## Ga<sub>2</sub>Se<sub>2</sub>Te [Immm, No. 71]
DFT-LDA results
remark: doubtful
D(E) averaged from about 0.2 eV below to about 0.2 eV above E<sub>F</sub>: 0.444 states/eV per atom

## HfV2In4 [I4/mmm]
WC results
D(E) averaged from about 0.2 eV below to about 0.2 eV above E<sub>F</sub>: 0.511 states/eV per atom

## CrGa2O4 [P-3m1]
rVV10 results
D(E) averaged from about 0.2 eV below to about 0.2 eV above E<sub>F</sub>: 0.332 states/eV per atom
spin polarization near E<sub>F</sub>: 63.51 %
maximum atom-resolved spin moment: 2.898 Bohr magnetons

## Ta2Ti2VN5 [P-6m2]
r²SCAN results
D(E) averaged from about 0.2 eV below to about 0.2 eV above E<sub>F</sub>: 0.497 states/eV per atom

## Hf<sub>2</sub>ZrN [Cmmm, No. 65]
GGA-PBEsol results
D(E) averaged from about 0.2 eV below to about 0.2 eV above E<sub>F</sub>: 0.445 states/eV per atom
mean carrier speed at the Fermi energy: 3.927 10⁵ m/s

## NbCoMo<sub>4</sub> [Cmm2, No. 35], (001) biaxial strain, ε<sub>∥</sub> = +2.4%, ε<sub>⊥</sub> = 0
r²SCAN results
D(E) averaged from about 0.2 eV below to about 0.2 eV above E<sub>F</sub>: 0.771 states/eV per atom
energy difference ΔE with respect to the unstrained lattice: 29.23 meV per atom
⟨σ<sub>∥</sub>⟩ (tension positive): 12.16 GPa

## Ti<sub>3</sub>RePt<sub>2</sub> [P4/mmm, No. 123]
GGA-PBEsol results
D(E) averaged from about 0.2 eV below to about 0.2 eV above E<sub>F</sub>: 0.936 states/eV per atom
G<sub>Hill</sub>: 69.55 GPa
Hill-averaged Young's modulus: 188.9 GPa
elastic stiffness coefficient c<sub>11</sub>: 290.6 GPa
elastic stiffness coefficient c<sub>12</sub>: 203.9 GPa
elastic stiffness coefficient c<sub>13</sub>: 167.7 GPa

## CoRh2Ni [I-4m2], on the lattice of CoRh2Pt
r²SCAN results
D(E) averaged from about 0.2 eV below to about 0.2 eV above E<sub>F</sub>: 0.851 states/eV per atom
mean carrier speed at the Fermi energy: 2.888 10⁵ m/s
spin polarization near E<sub>F</sub>: -60.48 %
maximum atom-resolved spin moment: 2.293 Bohr magnetons

## KIn<sub>2</sub> [Imma, No. 74]
SOGGA results
D(E) averaged from about 0.2 eV below to about 0.2 eV above E<sub>F</sub>: 0.596 states/eV per atom

## Mn<sub>4</sub>InAl [Cmmm, No. 65]
GGA-PBEsol results
D(E) averaged from about 0.2 eV below to about 0.2 eV above E<sub>F</sub>: 0.967 states/eV per atom
G<sub>Hill</sub>: 103.7 GPa
Hill-averaged Young's modulus: 264.0 GPa
VRH Poisson's ratio: 0.273
polycrystalline P-wave velocity: 6.435 km s⁻¹
transverse acoustic velocity v<sub>T</sub> in polycrystalline form: 3.596 km s⁻¹

## Sc<sub>2</sub>ZnAl<sub>3</sub> [R-3m, No. 166], +0.75% (0001) biaxial strain
r²SCAN results
D(E) averaged from about 0.2 eV below to about 0.2 eV above E<sub>F</sub>: 0.663 states/eV per atom
energy difference ΔE with respect to the unstrained lattice: 1.396 meV per atom
⟨σ<sub>∥</sub>⟩ (tension positive): 1.626 GPa

## LaPdBi2 [P4/nmm]
GGA-PBEsol results
D(E) averaged from about 0.2 eV below to about 0.2 eV above E<sub>F</sub>: 0.638 states/eV per atom

## B19 TiAu [Pmma]
AM05+SOC results
D(E) averaged from about 0.2 eV below to about 0.2 eV above E<sub>F</sub>: 1.117 states/eV per atom
maximum atom-resolved spin moment: 0.447 Bohr magnetons
largest orbital moment magnitude on any atom: 0.003 Bohr magnetons
measured: ordered moment = 0.15 μB (orthorhombic Pmma, for Ti, neutron diffraction)

## MgYPdRh [F-43m, No. 216], cell parameters taken from MgYPdAg
GGA-PBEsol results
D(E) averaged from about 0.2 eV below to about 0.2 eV above E<sub>F</sub>: 0.492 states/eV per atom
mean carrier speed at the Fermi energy: 4.663 10⁵ m/s
directionally averaged bare plasma frequency: 4.407 eV
mean ρ<sub>0</sub> × λ over crystal directions: 13.19 10⁻¹⁶ Ω m²

## CsCl-type RhIn [Pm-3m], -0.8% biaxial strain in the (110) plane
HSE results
D(E) averaged from about 0.2 eV below to about 0.2 eV above E<sub>F</sub>: 0.428 states/eV per atom
mean carrier speed at the Fermi energy: 5.158 10⁵ m/s
energy difference ΔE with respect to the unstrained lattice: 1.915 meV per atom
⟨σ<sub>∥</sub>⟩ (tension positive): -2.238 GPa

## GeSi<sub>7</sub> [R3, No. 146]
GGA-PBEsol results
D(E) averaged from about 0.2 eV below to about 0.2 eV above E<sub>F</sub>: 0.145 states/eV per atom